First-principles data

Formula  Space group  Case  Method  Remark  Result  measured
rhombohedral Al₂Se₃  R3  under biaxial strain of +0.75% in the (0001) plane  PBE+D4  -  V/N 24.6 Å3/atom  unstrained Al2Se3 (Cc): volume 24.63 Å³/atom (diffraction)
trigonal In₂Li₃  P-3m1  with the lattice vectors of Au₃In₂  PBE  -  ⟨d_NN⟩ 2.841 Å; mean first-shell distance ⟨R⟩ for the Li site 2.997 Å  -
monoclinic CrMo₂W₃N₆  C2/m  -  MACE-MPA-0 (machine-learned potential)  -  V/N 9.8 Å3/atom  -
trigonal Mg₂PbN₂  P-3m1  with the lattice vectors of CaMg₂N₂  HSE06  doubtful: the step to a band edge, which was taken from another method's bands, may not hold here  computed lowest direct bandgap 0.817 eV  -
tetragonal ordered HgSe₀.₅Te₀.₅  P-4m2  -  PBEsol+D3(BJ)  doubtful: it includes the strain energy of another functional's geometry  ΔH_f -0.07 eV per atom  -
hexagonal AlInCu₂Au₂  P-6m2  -  PET-OMat-S (machine-learned potential)  -  lowest q = 0 optical phonon frequency ν_opt (minus sign if imaginary) -65.69 1/cm  -
orthorhombic Sn₂Cs₂Cl₃Br₃  Pmm2  -  PET-MAD-S 1.6+D3(BJ) (machine-learned potential)  -  lowest q = 0 optical phonon frequency ν_opt (minus sign if imaginary) -85.48 1/cm  -
LiCuGa2S4  C2  -  PBEsol  -  V/N 18.9 Å3/atom  -